[r2SCAN] PdRh₂NiMn₄ [P4/mmm]: mean atomic volume = 13.9 Å³/atom
[r2SCAN] sodium tellurate(VI) (Na₂TeO₄) [Pbcn]: mean atomic volume = 13.0 Å³/atom; vs measured: volume 13.22 Å³/atom (diffraction)
[r2SCAN] Hf₆Sc₂Lu [Cm]: mean atomic volume = 23.2 Å³/atom
[r2SCAN+U] Fe₂NiF₆ [Cmmm]: mean atomic volume = 11.9 Å³/atom
[PBE] AlBeGeN₃ [Cc]: mean atomic volume = 9.9 Å³/atom
[r2SCAN] NiZr3SbTe5 [P-1]: mean atomic volume = 30.2 Å³/atom
[r2SCAN+rVV10] MoBr₂F [C2/m]: mean atomic volume = 23.1 Å³/atom
[HSE06] BeCO3 [R3]: mean atomic volume = 13.0 Å³/atom